We ran PET-OMat-S (machine-learned potential) on Ti5VAlC3 (space group R3m) and found that its bulk elastic modulus is 148 GPa.

When LiTiRhSn (space group F-43m) (lattice parameters set to LiZrRhSn values) is calculated with MACE-MPA-0 (machine-learned potential), the bulk elastic modulus is 85 GPa.

We ran GAM on Pt2NiSn (space group P4/mmm) and found that its bulk elastic modulus is 167 GPa.

We ran PET-OMat-S (machine-learned potential) on In4Se3S2 (space group C2/m) and found that its bulk elastic modulus is 40 GPa.

We ran DFT (PBEsol) on NiO2F (space group C222_1) and found that its bulk elastic modulus is 100 GPa.

We ran DFT (PBEsol) on TaB (space group Fm-3m) and found that its bulk elastic modulus is 269 GPa. In experiments on TaB (Cmcm), the bulk modulus is 302 GPa (compression measurement).

We ran HSE06 hybrid DFT on CaCrF6 (space group R-3) (remark: doubtful: it relaxed to a cell whose proportions differ from the given one's by over 8%) and found that its bulk elastic modulus is 7 GPa.

We ran HSE06 hybrid DFT on LaIr2Sn2 (space group I4/mmm) (lattice parameters set to LaIr2Ga2 values) and found that its bulk elastic modulus is 254 GPa.

We ran DFT (PBEsol) on Cs2MnCl4 (space group I4/mmm) (remark: not the ground state) and found that its bulk elastic modulus is 21 GPa.

When IrGa2O6 (space group Pnnm) is calculated with MACE-MPA-0 (machine-learned potential), the bulk elastic modulus is 97 GPa.

We ran PET-MAD-S 1.6 (machine-learned potential) on La2YBiSb (space group Pmc21) and found that its bulk elastic modulus is 50 GPa.

When AgGaSe2 (space group P4_2/m) is calculated with HSE06 hybrid DFT, the bulk elastic modulus is 6 GPa. Measurements on AgGaSe2 (chalcopyrite, I-42d) find a bulk modulus of 65 GPa.